Calculated properties

compound	symmetry	functional	volume [Å³ per atom]	experiment
cadmium cobalt chloride (CdCoCl₄)	C2/m	rev-vdW-DF2	22.5	-
indium gallium oxide (InGaO₃)	R3c	PBEsol	11.0	InGaO3 (P63/mmc): volume = 11.42 Å³/atom (diffraction)
SnGeSb4Te8	C2/m	rev-vdW-DF2	31.8	-
hafnium zirconium titanium oxide (HfZr₂TiO₈)	I-4	PBEsol	10.8	-